Computed values

formula	space group	case	method	theoretical min. direct gap [eV]	observed
Ba4PbTi5O15	P4/mmm	+2.25% biaxial strain in the (001) plane, other dimensions held	DFT (PBEsol)	1.835	-
Ga4Se3S	P-6m2, #187	-	HSE06@PBE	1.503	-
InS	-	freestanding sheet, uniaxial ΔL/L_0 = +0.8% along the in-plane direction orthogonal to a shortest lattice vector	PBE+D2	1.737	-
RbAlF4	P4/mmm, #123	-	DFT (r2SCAN)	8.484	-
ZrGeO4	Cmmm, #65	-	DFT (PBE)	1.308	-
CdNaAgSnSe4	C2	at 2 GPa	DFT (PBE)	0.525	-
wurtzite CdS	P6_3mc, #186	uniaxially strained by +2.4% along [0001], zero transverse strain	DFT (PBE)	1.124	unstrained CdS (P63mc): band gap 2.42 eV
SnSi3	Imm2, #44	at the lattice parameters of GeSi3	MS2	0.690	-
Hf2TiSiO8	I-4m2, #119	-	hybrid DFT (HSE06)	5.431	-
TaVO5	P2/m, #10	-	hybrid DFT (HSE06)	2.662	-
GaB3P4	P-43m, #215	-	GW (G0W0 from PBE)	1.133	-
YAlPAs	R3m, #160	at the lattice parameters of InAlPAs	DFT (LDA)	1.473	-
Ge3Si3N8	R3	-	PBE0@PBE	5.160	-
Mg2GeSiO6	R3, #146	shear strain of +3% between the [11-20] and [0001] directions	DFT (PBE)	4.524	-
Hg6Si2O7	C2/m	-	DFT (PBE)	1.785	-
HfZrO4	Pc, #7	biaxially strained by +0.5% in the (010) plane	HSE06@PBE	5.771	-